{"formula": "Ge3As2Se6", "sg": "R-3m", "xc": "vdW-DF3-opt2", "volume [Å³ per atom]": 22.6}
{"formula": "RbWOBr4", "sg": "C2/m", "xc": "r²SCAN+rVV10", "volume [Å³ per atom]": 27.3}
{"formula": "Ga4SnSb2Te", "sg": "I-4", "xc": "HSE06", "volume [Å³ per atom]": 29.5}
{"formula": "CsCl-type ScZn", "xc": "r²SCAN+rVV10", "volume [Å³ per atom]": 18.3, "observed": "volume = 18.80 Å³/atom (diffraction)"}
{"formula": "Na2Ti2O5", "sg": "C2/m", "xc": "r2SCAN", "volume [Å³ per atom]": 13.5}
{"formula": "CuMg2InSe4", "sg": "Pmn21", "xc": "r2SCAN", "volume [Å³ per atom]": 25.5}
{"formula": "Dy3Pt7Ge4", "sg": "C2/m", "xc": "r2SCAN", "volume [Å³ per atom]": 17.7}
{"formula": "ZnSnAsP", "sg": "I212121", "xc": "HSE06", "volume [Å³ per atom]": 24.1}
{"formula": "Pd3Bi2S2", "sg": "C2/m", "xc": "r2SCAN", "volume [Å³ per atom]": 21.3}
{"formula": "CaTi2O5", "sg": "Pmmn", "xc": "r2SCAN", "volume [Å³ per atom]": 12.8}
{"formula": "Cu12Sb3AsS16", "sg": "Amm2", "xc": "HSE06", "volume [Å³ per atom]": 19.4}
{"formula": "NiOs2O6", "sg": "P321", "xc": "r2SCAN", "volume [Å³ per atom]": 10.2}
{"formula": "CuAu5Si", "sg": "P4/mmm", "xc": "r2SCAN", "volume [Å³ per atom]": 16.8}
{"formula": "Pt8Sb", "sg": "I4/mmm", "xc": "r2SCAN", "volume [Å³ per atom]": 15.8}
{"formula": "Cu2As", "sg": "P4/nmm", "xc": "r2SCAN", "volume [Å³ per atom]": 14.0, "observed": "volume = 14.21 Å³/atom (diffraction)"}
{"formula": "Ca2SiO4", "sg": "Pbam", "xc": "HSE06", "volume [Å³ per atom]": 11.0, "observed": "Ca2SiO4 (P21/c): volume = 12.37 Å³/atom (diffraction)"}
{"formula": "Be31CrO32", "sg": "Cm", "xc": "r2SCAN", "volume [Å³ per atom]": 7.3}
{"formula": "zinc-blende MgO", "case": "no spin", "xc": "r2SCAN", "volume [Å³ per atom]": 11.9, "observed": "MgO (Fm-3m): volume = 9.35 Å³/atom (300 K, diffraction)"}
{"formula": "Hg3CdTe4", "sg": "I-42m", "xc": "r²SCAN+rVV10", "volume [Å³ per atom]": 34.8}
{"formula": "La3Pd4", "sg": "R-3", "xc": "PBEsol", "volume [Å³ per atom]": 22.5}
{"formula": "Cu32C", "sg": "Pm-3m", "case": "no spin", "xc": "r2SCAN", "volume [Å³ per atom]": 11.4}
{"formula": "AgTaWO6", "sg": "Ima2", "xc": "r²SCAN+U", "volume [Å³ per atom]": 15.4}
{"formula": "La32PN31", "sg": "Pm-3m", "xc": "r²SCANh", "volume [Å³ per atom]": 18.9}
{"formula": "Ti15SiN16", "sg": "Im-3m", "xc": "r2SCAN", "volume [Å³ per atom]": 9.4}